Compound  Symmetry  Case  measured  Theory  Calculated bandgap [eV]
monoclinic Sn₂HfS₄Se₂  Cm, #8  +1.2% biaxial strain in the (001) plane  -  HSE06+D3(BJ)  1.09
tetragonal ordered Zn₀.₂Hg₀.₈Se₀.₄Te₀.₆  I-4m2, #119  on the lattice of CdHg4Se2Te3  -  N12  0.00
tetragonal ordered Al₂CS₀.₅Se₀.₅  I-4, #82  -  -  HSE12s  2.28
trigonal CuNb₂CS₂  P3m1, #156  -1.5% biaxial strain in the (11-20) plane  -  PBEsol  0.00
orthorhombic Ag₂NaCl₃  Immm, #71  -  -  LDA  0.85
tetragonal AlSbO₄  I-4, #82  -  -  HSE06@PBE  5.03
cubic RuZrLiP  F-43m, #216  -  -  HSE06  1.95
monoclinic CdN₆  C2, #5  at 5 GPa  -  HSE06  2.71
hexagonal Hf₂Se  P6₃/mmc, #194  -  -  HISS  0.00
monoclinic Lu₃K₃Se₄S₂  C2/m, #12  -  -  r2SCAN  2.55
zircon VLuO₄  -  +0.8% biaxial strain in the (001) plane  unstrained VLuO4 (I41/amd): band gap 3.76 eV (optical absorption)  HSE06  4.60
tetragonal Pt₄Ti₃  I4/mmm, #139  -  -  HSE06  0.00
AcInSe2  R-3m  -  -  HSE06  1.89
rhombohedral SnTlBr₃  R3c, #161  -  -  HSE06  3.09
Ta3CN2  P-62m  -  -  TM  0.00
tetragonal AuYP₂  I-4m2, #119  -  -  r2SCAN  0.00
tetragonal Ga₂GeTe  I-42d, #122  -  -  CAM-B3LYP  3.09
GaAlN2  P3m1  -  -  HSE06  4.23
tetragonal MgCa₂F₆  I4/mmm, #139  -  -  PBEsol+D3(BJ)  6.55
rhombohedral PbNa₂GeBr₆  R3, #146  at 3 GPa  -  HSE06  2.86
orthorhombic Ca₃GeO  Imma, #74  -  band gap 0.8 eV (powder, diffuse reflectance)  HSEsol+SOC  0.47
tetragonal VLi₂NaO₄  I-42m, #121  -  -  HSE12+SOC  5.95
trigonal CuMgNaF₆  P312, #149  -  -  r2SCAN  2.12
scheelite-type LuAsO₄  -  -  -  HSE12s  6.34